compound & space group & theory & remark & result & experimental value \\
\hline
cesium copper scandium chloride (Cs₂CuScCl₆) & P-3m1 & PET-OMAD-S (machine-learned potential) & - & C44 4.05 GPa & - \\
fcc Pt & - & PBEsol & - & C44 77.91 GPa & C44 = 76.5 GPa (fcc) \\
α-Ta & - & AM05 & - & C44 77.25 GPa; Poisson's ratio νH in the Hill approximation 0.350; longitudinal wave speed cL in a polycrystal 4.238 km s⁻¹; transverse elastic wave velocity in the polycrystal 2.038 km s⁻¹; θD from elastic constants 262.2 K & C44 = 82.5 GPa (single crystal, 293 K, adiabatic), Poisson's ratio = 0.35 (annealed), longitudinal speed of sound = 4240 m/s (293 K), transverse speed of sound = 2.09 km/s (polycrystal), Debye temperature = 245 K (representative value) \\
CrFePt2Cd2 & R3m & PET-OMat-S (machine-learned potential) & not the ground state & C44 10.18 GPa & - \\